At the r2SCAN+rVV10 level, Ga2Sn2Te5 in No. 164 shows an atomic volume of 29.1 Å³/atom.
At the PBEsol level, barium aluminum tantalate in No. 123 shows an atomic volume of 12.7 Å³/atom.
According to MACE-MPA-0 (machine-learned potential), Sn3CdO4 in No. 156 has an atomic volume of 20.6 Å³/atom.
According to GFN1-xTB (tight binding), ordered Zr0.25Ti0.75N in No. 221 (+1% strain applied along the [001] axis) has an atomic volume of 9.5 Å³/atom.
According to MACE-MPA-0 (machine-learned potential), ordered InP0.5As0.5 in No. 8 (-1% strain applied along the [100] axis) has an atomic volume of 28.0 Å³/atom.
At the PET-OMat-S (machine-learned potential) level, rock-salt AgCl in Fm-3m shows an atomic volume of 22.0 Å³/atom. Experimentally, it has a volume of 21.33 Å³/atom (diffraction).
At the PBE level, ordered Zn0.5Cd0.5Se in No. 156 ((0001) in-plane biaxial strain of +1.2%) shows an atomic volume of 26.9 Å³/atom.
At the PBE+D3(BJ) level, HfSSe in No. 186 (remark: doubtful) shows an atomic volume of 23.2 Å³/atom.
According to vdW-DF-C09, Ge5C3 in No. 215 has an atomic volume of 14.7 Å³/atom.
At the rev-vdW-DF2 level, SnSb2Te4 in No. 166 shows an atomic volume of 32.6 Å³/atom. As measured, SnSb2Te4 (R-3m) has a volume of 31.94 Å³/atom (diffraction).
According to rVV10, indium nitride has an atomic volume of 16.4 Å³/atom. Experimentally, InN (P63mc) has a volume of 15.39 Å³/atom (diffraction).
At the PBEsol level, CrNbTiN3 in No. 164 (P-3m1 ordering, 0% unlike pairs) shows an atomic volume of 9.4 Å³/atom.
At the SevenNet-0 (machine-learned potential) level, AlCo2Ti in No. 123 shows an atomic volume of 12.4 Å³/atom.
According to PBE, ScCuMn2S4 in P4/mmm (at 8 GPa) has an atomic volume of 14.8 Å³/atom.
According to Stillinger-Weber (force field), ordered Hg0.25Zn0.75Se in No. 156 has an atomic volume of 24.0 Å³/atom.
At the rev-vdW-DF2 level, CdSnO2 in No. 36 shows an atomic volume of 15.3 Å³/atom.
At the rev-vdW-DF2 level, hafnium oxide in No. 137 ((001) in-plane biaxial strain of +3%) shows an atomic volume of 11.4 Å³/atom. Measurements on unstrained HfO2 (P21/c) find a volume of 11.53 Å³/atom (diffraction).
At the PET-MAD-S 1.6 (machine-learned potential) level, Zr3Ge3N8 in No. 146 shows an atomic volume of 12.6 Å³/atom.
At the PBEsol level, yttrium scandate in No. 10 shows an atomic volume of 12.2 Å³/atom.
According to PET-OMat-S (machine-learned potential), Ti2Si3C5 in No. 156 (-0.5% strain applied along the [0001] axis) has an atomic volume of 11.6 Å³/atom.
According to PBEsol, CuAu-ordered GaP0.5As0.5 ((001) in-plane biaxial strain of -3%) has an atomic volume of 20.6 Å³/atom.
At the PBE level, Co13Pr3B2 in No. 191 shows an atomic volume of 13.4 Å³/atom.
According to r2SCAN+rVV10, calcite-type indium borate has an atomic volume of 10.4 Å³/atom. Measurements on InBO3 (R-3c) find a volume of 10.36 Å³/atom (296 K, diffraction).
According to PBEsol, Zr3SiO8 in No. 65 has an atomic volume of 11.4 Å³/atom.
At the PBE+U level, α-silver orthovanadate shows an atomic volume of 15.4 Å³/atom. When it is measured, the volume is 14.55 Å³/atom (153 K, diffraction).
At the rigid-ion Morse (force field) level, low cristobalite (silica) shows an atomic volume of 13.3 Å³/atom. In the lab, it shows a volume of 14.27 Å³/atom (296 K, diffraction).
According to LDA, InSi2VO8 in No. 119 has an atomic volume of 9.9 Å³/atom.
According to rigid-ion Morse (force field), titanium dioxide in No. 154 has an atomic volume of 19.2 Å³/atom. When TiO2 (P42/mnm) is measured, the volume is 10.39 Å³/atom (300 K, diffraction).
At the MACE-MPA-0 (machine-learned potential) level, Sn2CuAg2Pd3 in No. 25 shows an atomic volume of 17.0 Å³/atom.
At the PBE level, ZnMnGe in No. 11 shows an atomic volume of 14.3 Å³/atom.
At the PBE level, NiAs-type aluminum arsenide in No. 194 shows an atomic volume of 18.6 Å³/atom. Experimentally, AlAs (F-43m) has a volume of 22.67 Å³/atom (diffraction).
At the PBE level, VTiO4 in No. 26 ((001) in-plane biaxial strain of +1%) shows an atomic volume of 16.7 Å³/atom.